According to HSE06, Ni14PtFe (Amm2) (under biaxial strain of -2.25% in the (100) plane, other dimensions fixed) has an electronic DOS in a window of about ±0.4 eV centered on the Fermi energy of 0.269 states/eV per atom, a spin polarisation near the Fermi level of -20.50 % and a largest single-site spin moment (m_max) of 3.303 Bohr magnetons. According to PET-MAD-S 1.6 (machine-learned potential), Ti3TaSiC2 (Cmcm) has a V/N of 12.8 Å³ per atom. According to PBEsol, B7NP3As3 (R3m) has an E_f of -0.12 eV atom⁻¹. At the r2SCAN level, CaBiSe2Br (C2/m) (-1.5% biaxial strain in the (001) plane) shows an average electron effective mass of 0.33 m0. At the vdW-DF level, C26H12S8 (P-1) (remark: doubtful) shows a reciprocal of the direction-averaged inverse hole effective mass of 1.228 m0. According to SCAN+rVV10, C3H8ClNO4 (P21/c) has a V/N of 8.6 Å³ per atom. When C3H8ClNO4 (P21/c) is measured, the volume is 9.71 Å³/atom (293 K, diffraction). At the r2SCAN level, KAgO2 (C2/c) shows a calculated bandgap of 1.53 eV. According to MACE-MPA-0 (machine-learned potential), CuGeBiSe (R3m) has an elastic stiffness c44 of 9.73 GPa, a polycrystalline Poisson's ratio ν (Hill average) of 0.357, an aggregate compressional wave velocity VP of 3.173 km/s, an aggregate shear-wave velocity VS of 1.495 km/s and a ΘD (elastic) of 167.7 K. At the r2SCAN-L level, Ge2C3 (Imm2) (at the lattice parameters of Si2C3) shows an electronic DOS in a window of about ±0.2 eV centered on the Fermi energy of 0.171 states/eV per atom. At the HSE06 level, BeCs4AsP (R3m) shows a V/N of 42.3 Å³ per atom. According to PBEsol, AlPt2Pd4La2 (C2/m) (+3.6% [001] uniaxial strain) has a V/N of 18.7 Å³ per atom. According to r2SCAN, Al5N2P2Sb (R3m) has a V/N of 17.3 Å³ per atom. At the PBEsol level, Zn5Ag (F-43m) shows a V/N of 14.5 Å³ per atom. According to PBEsol, GeSb2Se4 (I-4m2) has an E_f of -0.17 eV atom⁻¹. At the PBEsol+U level, MnB2GeO6 (R-3) (ferromagnetic) shows a magnetic moment of 0.50 Bohr magnetons per atom. At the PBEsol level, Cs2I3BrF2 (I4mm) shows an E_f of -1.52 eV atom⁻¹.